DFT results

Compound & Symmetry & System & measured & Theory & Remark & Result \\
\hline
tetragonal AgZnAsO4 & I-4 & under biaxial strain of -0.75% in the (001) plane & - & HSE06 & - & calculated minimum direct band gap 3.369 eV \\
ZnAl2O4 spinel & Fd-3m & -1% biaxial strain in the (110) plane & unstrained ZnAl2O4 (Fd-3m): highest zone-centre phonon 758 cm⁻¹ (single crystal, Raman) & r2SCAN+D3(BJ)-ATM & without LO-TO splitting & highest-frequency Γ mode without LO–TO splitting 799 1/cm \\
monoclinic ordered LiAgSe0.25S0.75 & Cm & - & - & PBEsol & doubtful & static ε_r 12.2 \\
rhombohedral Nb2N (niobium subnitride) & R-3m & at 8 GPa & - & PET-OMat-S (machine-learned potential) & - & mean atomic volume 13.5 Å³ per atom \\
tetragonal YAu5As & P4/mmm & - & - & r²SCAN & - & density of states N(E) averaged over approximately E_F ± 0.2 eV 0.398 states/eV per atom \\
monoclinic ordered InAs0.25P0.75 & Cm & - & - & r²SCAN & - & electron band mass 0.06 m_0 \\
orthorhombic ordered Hf0.5Zr0.5VSn & Cmcm & - & - & AM05 & - & density of states N(E) averaged over approximately E_F ± 0.4 eV 0.732 states/eV per atom \\
tetragonal Hf2TaMoC4 & I4/mmm & - & - & PBEsol & - & mean atomic volume 11.3 Å³ per atom \\
trigonal ordered Hf0.5Ti1.5Zn & P-3m1 & - & - & PBEsol & doubtful & net magnetization 0.14 μ_B/atom \\
trigonal CaMoAsO6 & P312 & - & - & PBEsol & - & net magnetization 0.03 μ_B/atom \\
ZnTe & F-43m & +6.75% shear strain between [001] and [110] & unstrained ZnTe (F-43m): electronic permittivity 7.3 (optical dielectric constant); unstrained ZnTe (cubic, point group -43m, F-43m): refractive index 3.01 (single crystal, at 616 nm) & r²SCAN & - & min. optical phonon freq. at Γ (imag. as negative) 168.4 1/cm; average electronic part of the relative permittivity 7.911; directionally averaged long-wavelength refractive index 2.813 \\
chalcopyrite MgGeSb2 & - & at 1.5 GPa & - & MACE-MPA-0 (machine-learned potential) & without LO-TO splitting & highest-frequency Γ mode without LO–TO splitting 259 1/cm \\
rhombohedral ordered In0.8Al0.2P & R3m & - & - & r²SCAN & - & min. optical phonon freq. at Γ (imag. as negative) 41.62 1/cm; average lattice thermal conductivity at 300 K 33.04 W/m·K; 300 K lattice thermal conductivity (LTC) transverse to the c axis 37.61 W/m·K; mean κ_lat of the monoisotopic crystal at T = 300 K 33.21 W/m·K \\
SiO2 & I-42d & - & a = 5.07, c = 7.17 Å (β-cristobalite); SiO2 (amorphous, fused quartz fiber): density 2.2 g/cm³ & r²SCAN & - & lattice constant a 4.946 Å; c 7.313 Å; ρ_calc 2.230 g/cm3; ⟨d_NN⟩ 1.613 Å; average bond length from Si to its 4 closest atoms 1.613 Å \\
tetragonal ordered Sc0.5Al0.5N & I41/amd & under biaxial strain of -1.5% in the (110) plane & - & HSE06 & - & calculated electronic band gap 1.99 eV \\
tetragonal TaRu2Al & I-4m2 & - & - & rev-vdW-DF2 & - & density of states N(E) averaged over approximately E_F ± 0.2 eV 0.546 states/eV per atom; ⟨v_F⟩ 4.097 10⁵ m/s \\
hexagonal Ba2SrCl6 & P-62m & - & - & r²SCAN & - & lattice constant a 8.041 Å; c 4.486 Å; ρ_calc 3.801 g/cm3; ⟨d_NN⟩ 3.109 Å; minimum distance from Sr to its nearest neighbors 3.002 Å; maximum first-shell Sr–neighbour separation r_max 3.269 Å \\
cubic YIr4In & F-43m & - & - & LDA & - & formation energy -0.38 eV atom⁻¹ \\
tetragonal Na2SrSnTe4 & I-42m & - & - & PET-MAD-S 1.6 (machine-learned potential) & - & mean atomic volume 32.5 Å³ per atom \\
Zn2SnGeP4 & I-4 & +2.4% shear strain between [100] and [001] & - & r²SCAN & - & ⟨d_NN⟩ 2.368 Å; minimum distance from P to its nearest neighbors 2.335 Å; maximum first-shell P–neighbour separation r_max 2.517 Å \\
tetragonal ZnPb4Se2Te3 & I-4m2 & - & - & LDA & - & electron band mass 0.60 m_0 \\
trigonal ordered ZrS0.5SeTe0.5 & P3m1 & - & - & BEEF-vdW & - & density of states N(E) averaged over approximately E_F ± 0.2 eV 0.246 states/eV per atom \\
YLu2F3Br6 & C2/m & +0.5% uniaxial strain along [001] & - & PET-OMAD-S+D3(BJ) (machine-learned potential) & without LO-TO splitting & highest-frequency Γ mode without LO–TO splitting 481 1/cm \\
tetragonal BaAuAl6 & P4/mmm & - & - & HSE06 & - & density of states N(E) averaged over approximately E_F ± 0.2 eV 0.219 states/eV per atom \\
SrIrGe3 & I4mm & - & - & PBEsol & - & min. optical phonon freq. at Γ (imag. as negative) 97.11 1/cm \\
WRuIr2 & P4/mmm & - & - & r²SCAN & - & in-plane ρ_0 × λ (⊥ c) 11.67 10⁻¹⁶ Ω m²; (ρλ)_c 9.893 10⁻¹⁶ Ω m² \\
monoclinic ordered NaLaSe1.5S0.5 & Cm & - & - & r²SCAN & doubtful & direction-averaged hole mass m_h (harmonic mean) 1.426 m_0 \\
monoclinic CdHg2MnS4 & Cm & - & - & r²SCAN & not the ground state & formation energy -0.59 eV atom⁻¹ \\
CuNiZn2 & P4/mmm & - & - & PBEsol & - & mean atomic volume 11.9 Å³ per atom \\
rhombohedral Ga2Al2BP5 & R3m & keeping the Ga2Al2BAs5 lattice & - & HSE06 & - & calculated electronic band gap 1.31 eV \\
tetragonal CuAgCoBr4 & I-4 & - & - & HSE06 & - & largest single-site spin moment (m_max) 2.657 μB \\
trigonal ordered Ba0.5Ca0.5AgAs & P-3m1 & - & - & r²SCAN & - & lattice constant a 4.549 Å; c 8.321 Å; ρ_calc 6.045 g/cm3; ⟨d_NN⟩ 2.857 Å; minimum distance from Ag to its nearest neighbors 2.632 Å; maximum first-shell Ag–neighbour separation r_max 2.632 Å \\